Calculated properties

[DFT (PBEsol)] cubic SnPdCu2 [Fm-3m]: volume = 14.5 Å³ per atom
[DFT (PBE)] ZrGe2SiO8 [Amm2]: volume = 10.3 Å³ per atom
[LAK] cubic perovskite barium titanate: volume = 13.2 Å³ per atom [experiment: volume 12.86 Å³/atom (diffraction)]
[SevenNet-l3i5 (machine-learned potential)] cubic Co4NbTi [F-43m], ε_biax = +1.5% in the (001) plane: volume = 12.6 Å³ per atom
[DFT (PBE)] orthorhombic CuNi [Cmmm], under 12 GPa: volume = 10.7 Å³ per atom
[DFT (PBE)] rhombohedral FeMn2Tb [R-3m]: volume = 15.1 Å³ per atom
[PET-OMat-S+D3(BJ) (machine-learned potential)] LiH [Fm-3m]: volume = 7.2 Å³ per atom [experiment: volume 8.16 Å³/atom (diffraction)]
[DFT (PBE)] monoclinic GaZnS2Cl [P2/m], under 3 GPa: volume = 19.8 Å³ per atom
[DFT (PBE)] cadmium thiogallate (CdGa2S4): volume = 23.5 Å³ per atom [experiment: volume 22.37 Å³/atom (diffraction)]
[SevenNet-0 (machine-learned potential)] tetragonal NbBiSr2O6 [P4/mmm]: volume = 15.6 Å³ per atom
[PET-OMat-S (machine-learned potential)] monoclinic W3VGe2Si6 [Cm]: volume = 13.9 Å³ per atom
[DFT (PBE)] hexagonal Co6MgGe6 [P6/mmm]: volume = 13.2 Å³ per atom [experiment: volume 13.27 Å³/atom (diffraction)]
[DFT (PBE)] rhombohedral potassium niobate [R3m], ε_biax = +1.6% in the (0001) plane: volume = 13.8 Å³ per atom [experiment: unstrained KNbO3 (P4mm): volume 12.98 Å³/atom (diffraction)]
[DFT-LDA] cubic SrSnO3 [Pm-3m]: volume = 13.1 Å³ per atom [experiment: SrSnO3 (Pnma): volume 13.13 Å³/atom (diffraction)]
[rev-vdW-DF2] tetragonal germanium monoxide [P4/nmm], under 1 GPa: volume = 13.9 Å³ per atom
[DFT-LDA] Tl-2201 (Tl-2201) [I4/mmm], ε_biax = +3% in the (100) plane: volume = 15.7 Å³ per atom [experiment: unstrained Tl2Ba2CuO6 (Cmce): volume 15.87 Å³/atom (diffraction)]
[DFT (PBE)] AlN [F-43m]: volume = 10.7 Å³ per atom [experiment: AlN (P63mc): volume 10.43 Å³/atom (diffraction)]
[r2SCAN meta-GGA] tetragonal MoHfK2O6 [P4/mmm]: volume = 13.0 Å³ per atom
[r2SCAN meta-GGA] O3-potassium chromium disulfide, ε_biax = -1.2% in the (0001) plane: volume = 20.1 Å³ per atom [experiment: unstrained KCrS2 (R-3m): volume 19.99 Å³/atom (diffraction)]
[SevenNet-l3i5 (machine-learned potential)] rhombohedral Sn2CdMgO6 [R3], ε_biax = -2% in the (0001) plane: volume = 12.3 Å³ per atom
[DFT (PBEsol)] tetragonal cobalt disilicide [I4/mmm], under 4 GPa: volume = 11.5 Å³ per atom [experiment: CoSi2 (Fm-3m) at ambient pressure: volume 12.87 Å³/atom (diffraction)]
[PBE+D3(BJ)] monoclinic SnCdCu2O4 [C2/m], ε_biax = +2% in the (001) plane: volume = 14.7 Å³ per atom
[SevenNet-0 (machine-learned potential)] orthorhombic Al2LuLaO6 [Imm2]: volume = 10.7 Å³ per atom
[r2SCAN meta-GGA] sulvanite copper niobium sulfide: volume = 20.6 Å³ per atom [experiment: volume 20.80 Å³/atom (294 K, diffraction)]